At the DFT-r2SCAN level, (NH4)5KTa6Cl20 in Cm shows a volume of 18.1 Å³/atom. According to DFT-r2SCAN, ZnScNb2N5 in P3m1 has a volume of 11.8 Å³/atom. According to DFT-r2SCAN, HgNa2O2 in I4/mmm has a volume of 15.3 Å³/atom. When it is measured, the volume is 15.49 Å³/atom (diffraction). According to DFT-r2SCAN, CoFe3Sb4 in P-3m1 has a volume of 18.0 Å³/atom. According to r²SCAN+rVV10, Sc3AsSe6 in C2/m has a volume of 24.5 Å³/atom. According to r²SCANh, Nb3N5 in Cmcm has a volume of 12.8 Å³/atom. According to DFT-r2SCAN, ErMo3 in P4/nmm has a volume of 18.7 Å³/atom. According to DFT-r2SCAN, Be8MgC3N2 in I-4m2 has a volume of 7.4 Å³/atom. At the r²SCAN+U level, FeAlO3 in C2/m shows a volume of 10.4 Å³/atom. Experiment gives FeAlO3 (Pna21) a volume of 9.82 Å³/atom (30 K, diffraction). According to r²SCAN+rVV10, TiGa2S5 in Pm has a volume of 20.6 Å³/atom. According to DFT-r2SCAN, Y2Sr3Sb4 in R3 has a volume of 33.4 Å³/atom. According to r²SCAN+rVV10, Au5Ge2As3 in P-1 has a volume of 20.5 Å³/atom. According to DFT-r2SCAN, NbHf2Co2N5 in C2/m has a volume of 10.7 Å³/atom. According to DFT-r2SCAN, FeBaTe3 in P1 has a volume of 35.1 Å³/atom. At the r²SCAN+rVV10 level, SnZrO3 in P2_1/c shows a volume of 14.4 Å³/atom. According to DFT-r2SCAN, Ir2Ag2O5 in Cm has a volume of 12.2 Å³/atom. According to r²SCAN+rVV10, MgSr4As8O24I2 in P-3 has a volume of 14.4 Å³/atom. At the DFT-r2SCAN level, NbZnF6 in P-1 shows a volume of 13.6 Å³/atom. At the DFT-r2SCAN level, TiB4 in P6_3/mmc shows a volume of 8.3 Å³/atom. According to r²SCAN+rVV10, AuCuNiSe in Pm has a volume of 15.0 Å³/atom. At the DFT-r2SCAN level, Ti3Ge in Fm-3m shows a volume of 16.0 Å³/atom. At the DFT-r2SCAN level, CuZn2O3 in P-4m2 shows a volume of 11.5 Å³/atom. At the DFT-r2SCAN level, Mn4MoTi in F-43m shows a volume of 14.0 Å³/atom. According to DFT-r2SCAN, Bi2O3 in R3 has a volume of 22.6 Å³/atom. Experiment gives Bi2O3 (P-421c) a volume of 16.91 Å³/atom (diffraction).